- Sr2RhAuN (space group P4/mmm): r2SCAN meta-GGA bulk modulus B 75 GPa
- Li4CaSb2 (space group R-3m), (11-20) facet, 9.3 Å thick: HSE06 hybrid DFT ionization potential (IP) 4.26 eV
- Ta3MoAsP3 (space group Amm2), vanadium atom occupying a Mo lattice site, with 25% vanadium: r2SCAN meta-GGA unit-cell parameter a 3.298 Å, b 6.652 Å, c lattice constant 11.52 Å, mean distance between the dopant and its 6 nearest neighbours 2.483 Å, volumetric strain based on volume per atom -0.372 %
- FeAlF6 (space group R-3), neutral vacancy on the Al sublattice (V_{Al}), pure-element reservoirs, 32-atom supercell: vdW-DF-C09 (remark: doubtful: it includes the strain energy of another functional's geometry) formation energy 11.60 eV
- Sc3Cu (space group Pnma), Zn substituting for Cu, 1 in 8: r2SCAN meta-GGA substitution energy E_sub -0.11 eV
- Pt2AgSn4 (space group R-3m), Ga atom occupying a Sn lattice site (Ga_{Sn}) (4-fold site), site fraction 1/16: HSE06 hybrid DFT N(E) within ~0.4 eV of E_F 0.297 states/eV per atom
- Cr2B, (010)-cut slab, thickness ≈ 7 Å, Mn substituted for the outermost Cr: r2SCAN meta-GGA (remark: doubtful) computed VBM–CBM gap 0.00 eV
- HfZr2MoN4 (space group P3m1), neutral N self-interstitial (N_{i}), pure-element reservoirs, 32-atom supercell: optPBE-vdW (remark: doubtful: it includes the strain energy of another functional's geometry) formation energy 2.11 eV
- Mg3RhCu2 (space group P4/mmm), (110) facet, 11.1 Å thick: r2SCAN+SOC specific surface energy 1.33 J/m^2
- PbCGe2Si6 (space group Cm): LAK computed VBM–CBM gap 0.00 eV
- Zn8S3Se3Te2 (space group P3m1), neutral Se antisite on the Te site (Se_{Te}) (site 1 of 2), pure-element reservoirs, 48-atom supercell: PET-OMat-S (machine-learned potential) formation energy -0.73 eV
- hexagonal TbH3O3: r2SCAN meta-GGA magnetization M 0.86 Bohr magnetons per atom; vs lab value: saturation moment per atom 1.286 μB (single crystal, along c, saturation magnetization in fields up to 14 kG)
- RhPtCu4 (space group P4/mmm): PET-OMat-S (machine-learned potential) minimum optical phonon frequency ω_min at the Γ point (imaginary modes negative) 74.68 1/cm
- Ir4Si5 (space group P21/m), Sb atom occupying an Ir lattice site (Sb_{Ir}) (next to 3 Ir and 7 Si), site fraction 1/16: HSE06 hybrid DFT (remark: doubtful: it includes the strain energy of another functional's geometry) substitution energy E_sub 5.48 eV
- Al3InN4 (space group Amm2): r2SCAN meta-GGA isotropic shear modulus μ (Hill approximation) 86.63 GPa, Hill-averaged Young's modulus 223.8 GPa, mixing energy relative to AlN and InN in the P42/mnm structure 79.27 meV atom⁻¹, Voigt-Reuss-Hill Poisson ratio ν_VRH 0.292, hardness (Vickers, empirical estimate) 13.08 GPa, longitudinal wave speed c_L in a polycrystal 8.255 km/s
- BaGaP2O8 (space group C2/m), Ge atom occupying a P lattice site (Ge_{P}), site fraction 1/6: HSE06 hybrid DFT N(E) within ~0.4 eV of E_F 0.474 states/eV per atom